DFT results

## chromium sulfide bromide in Pmmn, #59
r²SCAN results
calculated band-gap energy: 0.94 eV
experiment: optical gap 1.37 eV (20 K, exciton resonance from polarised reflectance)

## HgO$_6$Sn$_2$Zn in R3, #146, +2.4% biaxial (0001) strain at constant perpendicular cell length
HSE06@PBE results
calculated band-gap energy: 1.72 eV

## CaO$_6$SrTi$_2$ in P4/mmm, #123
GGA-PBE results
calculated band-gap energy: 1.90 eV

## InN$_2$Sc in P3m1, #156, -3% (0001) biaxial strain
GGA-PBE results
calculated band-gap energy: 1.38 eV

## Cd$_3$Se$_2$Te$_2$Zn in Cm, #8, -1% [001] uniaxial strain
GGA-PBEsol results
calculated band-gap energy: 0.40 eV

## HgS$_4$Zn$_3$ in P3m1, #156, +1% (10$\bar{1}$0) biaxial strain
PBE0@PBE results
calculated band-gap energy: 2.56 eV

## MoSn$_2$ in I4/mmm, #139
GGA-PBE results
calculated band-gap energy: 0.00 eV

## AlIn$_2$O$_6$Sc in R3, #146, +3% [1$\bar{1}$00] uniaxial strain
SCAN results
calculated band-gap energy: 3.02 eV

## aluminum niobate in P$\bar{4}$m2, #115
GGA-PBE results
calculated band-gap energy: 2.22 eV

## α-BeCl2 in Ibam, +1% biaxial strain in the (100) plane
GLLB-SC results
calculated band-gap energy: 10.46 eV

## Li6NAs in P-6m2
HSE results
calculated band-gap energy: 0.94 eV

## Ga$_2$InO$_6$Sc in R3, #146, +0.75% (0001) biaxial strain
HSEsol results
calculated band-gap energy: 4.35 eV